## YNBr (space group C2/m)
r2SCAN+rVV10 results
average volume per atom: 20.6 Å3/atom

## B2 PtZr
DFT (r2SCAN) results
average volume per atom: 18.7 Å3/atom
experiment: volume = 18.13 Å³/atom (diffraction)

## U2GeO2 (space group P-3m1)
DFT (r2SCAN) results
average volume per atom: 18.4 Å3/atom

## potassium beryllium selenide (K2Be3Se4) (space group C222)
DFT (PBE) results
average volume per atom: 22.0 Å3/atom

## CuFeO5P (space group Pnma)
r2SCANh results
average volume per atom: 10.8 Å3/atom
experiment: volume = 10.77 Å³/atom (diffraction)

## KNaCr2F6 (space group P21)
DFT (PBE) results
average volume per atom: 14.8 Å3/atom

## MgBe(BH4)4 (space group P-4)
DFT (r2SCAN) results
average volume per atom: 7.2 Å3/atom

## RuTcP3O12 (space group R-3)
DFT (r2SCAN) results
average volume per atom: 13.0 Å3/atom

## perovskite VCdO3
DFT (r2SCAN) results
average volume per atom: 10.6 Å3/atom

## Hg2RhTaO6 (space group R3)
DFT (r2SCAN) results
average volume per atom: 13.2 Å3/atom

## MoOCl (space group P21/m)
r2SCAN+rVV10 results
average volume per atom: 17.1 Å3/atom

## NH4H2PCl2 (space group C2/m)
r2SCAN+D4 results
average volume per atom: 13.3 Å3/atom

## Y2Al3Si2 (space group C2/m)
DFT (r2SCAN) results
average volume per atom: 19.0 Å3/atom
experiment: volume = 19.11 Å³/atom (293 K, diffraction)

## sodium palladium hydride (Na2Pd3H8) (space group Cmmm)
DFT (r2SCAN) results
average volume per atom: 9.0 Å3/atom

## MnF4 (space group Pmmn)
r2SCAN+U results
average volume per atom: 11.7 Å3/atom

## lanthanum copper zinc arsenide (LaCuZnAs2) (space group P3m1)
DFT (r2SCAN) results
average volume per atom: 21.2 Å3/atom

## ilmenite-type MgNaCl3
DFT (PBE) results
average volume per atom: 23.7 Å3/atom

## cesium silver fluoride (Cs4Ag2F13) (space group Cmmm)
DFT (r2SCAN) results
average volume per atom: 19.7 Å3/atom

## intermetallic OsBe2 (space group Fd-3m)
DFT (r2SCAN) results
average volume per atom: 9.6 Å3/atom

## IrNaAsO6 (space group P312)
DFT (r2SCAN) results
average volume per atom: 12.3 Å3/atom

## Ba3Ga4Si2 (space group P-62m)
DFT (r2SCAN) results
average volume per atom: 27.5 Å3/atom

## Fe2Ba2O3S2 (space group R-3c)
DFT (r2SCAN) results
average volume per atom: 22.9 Å3/atom

## CuCrO5P (space group C2/c)
PBE+U results
average volume per atom: 10.9 Å3/atom

## BiTlOF2 (space group Pm)
DFT (r2SCAN) results
average volume per atom: 19.2 Å3/atom